Calculated properties

Formula, Symmetry, Case, Theory, Result, experiment
fcc Rh, -, -, r2SCAN, lattice constant a 3.805 Å; density 12.41 g/cm³; mean distance to the nearest neighbour 2.690 Å; mean distance from Rh to its 12 nearest neighbours 2.690 Å, "a = 3.82 Å (fcc), density 12.44 g/cm³ (fcc, 293 K)"
Pd₆InSn, Fm3̄m, -, rev-vdW-DF2, density of states within about 0.2 eV of the Fermi level 0.644 states/eV per atom, -
La₂O₃, Pnma, -, r2SCAN, volume 15.8 Å³/atom, La2O3 (Ia-3): volume 18.62 Å³/atom (diffraction)
SnSi2O6, C2, -, r2SCAN, volume 14.0 Å³/atom, -
RuTiAl, I4mm, -, TM, formation energy -0.59 eV/atom, -
TiTa₂Nb₃, P4/mmm, -, PBEsol, density of states within about 0.2 eV of the Fermi level 1.628 states/eV per atom, -
ZrNiCuSi₂, I4̄m2, -, PBEsol, volume 13.7 Å³/atom, -
ordered Si₀.₅Ge₀.₅, P3̄m1, ε_biax = +0.75% in the (0001) plane, M05, computed smallest direct gap 1.580 eV, -
MgIn₂SeS₃, P1, +2.4% [100] uniaxial strain, PBEsol, volume 25.7 Å³/atom, -
LuCuOS, Cmme, -, TASK, computed smallest direct gap 1.770 eV, -
chalcopyrite ZnSnSb₂, -, -, HISS, volume 31.1 Å³/atom, -
TaPd₂Ni, P4/mmm, ε_biax = -1.2% in the (001) plane, r2SCAN, computed band gap 0.00 eV, -